- InGa4PSb4 [R3m], +2% biaxial strain in the (10-10) plane: vdW-DF-cx electronic density of states near the Fermi level (within about 0.2 eV) 0.071 states/eV per atom
- orthorhombic Sc$_{2}$HfO$_{5}$ [Cmc2$_{1}$, No. 36]: GGA-PBE ΔE$_{f}$ -3.62 eV/atom
- hexagonal Hf$_{3}$W$_{2}$Si$_{3}$ [P6$_{3}$/mcm, No. 193]: optB88-vdW electronic density of states near the Fermi level (within about 0.4 eV) 0.499 states/eV per atom
- orthorhombic PtMnO$_{4}$ [Cmmm, No. 65]: GGA-PBE ΔE$_{f}$ -1.05 eV/atom
- tetragonal Nb$_{2}$SiN [P4/mmm, No. 123], strained +2.25% in shear between [110] and [001]: GGA-PBEsol electronic density of states near the Fermi level (within about 0.2 eV) 0.607 states/eV per atom, Fermi-surface average of v$_{F}$ 5.498 10⁵ m/s, strain energy per atom 1.432 meV/atom, shear stress component 1.516 GPa
- TiGeSi2O8 [Immm], +2% biaxial strain in the (100) plane: MACE-MPA-0 (machine-learned potential) strain energy per atom 8.939 meV/atom, average in-plane normal stress (+ tensile, − compressive) 7.520 GPa
- MgCdZn6O8 [Cm]: PBE0@PBE computed smallest direct gap 3.267 eV
- tetragonal ordered Ga$_{0.25}$Al$_{0.75}$Sb [P-4m2, No. 115], P = 8 GPa: PET-MAD-S 1.6 (machine-learned potential) atomic volume 26.0 A^3/atom
- rhombohedral ordered AlP$_{0.5}$As$_{0.5}$ [R3m, No. 160], -3% biaxial strain in (0001), no Poisson relaxation: DFT-LDA directional harmonic mean hole mass ⟨1/m$_{h}$*⟩⁻¹ 0.311 m0
- monoclinic ordered Mg$_{0.5}$Zn$_{0.5}$SnO$_{3}$ [Pm, No. 6], +1.5% [010] uniaxial strain: GGA-PBEsol maximum first-shell bond length around oxygen 2.294 Å, avg. transverse strain ε$_{T}$ -0.607 %
- ordered GaSe$_{0.75}$S$_{0.25}$, ultrathin sheet, +0.5% in-plane biaxial strain: HSEsol electron affinity (EA) 3.55 eV
- trigonal ordered AlSb$_{0.75}$As$_{0.25}$ [P3m1, No. 156]: GGA-PBE lowest ω$_{opt}$(Γ) (< 0 if imaginary) 41.82 cm^-1
- trigonal WReS$_{3}$Se [P3m1, No. 156]: DFT-LDA electronic density of states near the Fermi level (within about 0.2 eV) 0.548 states/eV per atom, spin polarisation of the electronic states near the Fermi level 5.41 %, maximum site-projected spin moment 0.325 μB
- trigonal BiAlPAs [P3m1, No. 156]: GGA-PBEsol theoretical density 5.191 g/cm³, mean nearest-neighbour (NN) spacing 2.503 Å, lattice parameter a 4.020 Å, lattice constant c 7.814 Å, average Bi-site bond length (4 nearest neighbors) 2.838 Å
- monoclinic ordered AlTa$_{0.5}$Nb$_{0.5}$O$_{4}$ [Cm, No. 8]: r²SCAN (remark: doubtful) directional harmonic mean hole mass ⟨1/m$_{h}$*⟩⁻¹ 1.311 m0
- monoclinic ordered Ga$_{0.5}$Al$_{0.5}$As$_{0.5}$Sb$_{0.5}$ [C2/m, No. 12]: PET-OMAD-S (machine-learned potential) ΔE$_{f}$ 0.01 eV/atom
- trigonal ordered Mg$_{0.5}$Zn$_{0.5}$S$_{0.5}$Se$_{0.5}$ [P3m1, No. 156]: HSE06@PBE computed E$_{gap}$ 2.87 eV
- tetradymite-type Sb$_{2}$SeTe$_{2}$ [R-3m, No. 166]: rev-vdW-DF2 (remark: without LO-TO splitting) maximum zone-center phonon frequency (no LO-TO splitting) 173 cm^-1 [lab value: highest zone-centre phonon 168 cm⁻¹ (rhombohedral tetradymite-type, 300 K, polarised micro-Raman)]
- orthorhombic CoInFeO$_{4}$ [Imma, No. 74]: PBE+U magnetic moment per atom 0.29 μB per atom
- NbTiS$_{4}$, ultrathin sheet, in the unit cell of NbWS$_{4}$: RPBE maximum site-projected spin moment 0.302 μB
- In2GaSb3 [P3m1], +1% biaxial strain in the (0001) plane: GGA-PBEsol lattice parameter a 4.562 Å, lattice constant c 11.01 Å, theoretical density 5.560 g/cm³, mean nearest-neighbour (NN) spacing 2.746 Å, shortest Sb nearest-neighbour distance 2.655 Å, maximum first-shell bond length around antimony 2.825 Å
- orthorhombic ordered In$_{0.5}$Ga$_{0.5}$As$_{0.5}$Sb$_{0.5}$ [Pmm2, No. 25], (100) plane strained biaxially by +0.8%: PET-OMat-S (machine-learned potential) atomic volume 30.2 A^3/atom
- monoclinic Bi$_{4}$AsTe$_{4}$I [C2/m, No. 12], +3% biaxial strain in (100), no Poisson relaxation: HSEsol (remark: doubtful: the step to a band edge, which was taken from another method's bands, may not hold here) computed E$_{gap}$ 0.00 eV
- ScGa2AlO6 [Cm]: GGA-PBE directional harmonic mean hole mass ⟨1/m$_{h}$*⟩⁻¹ 2.625 m0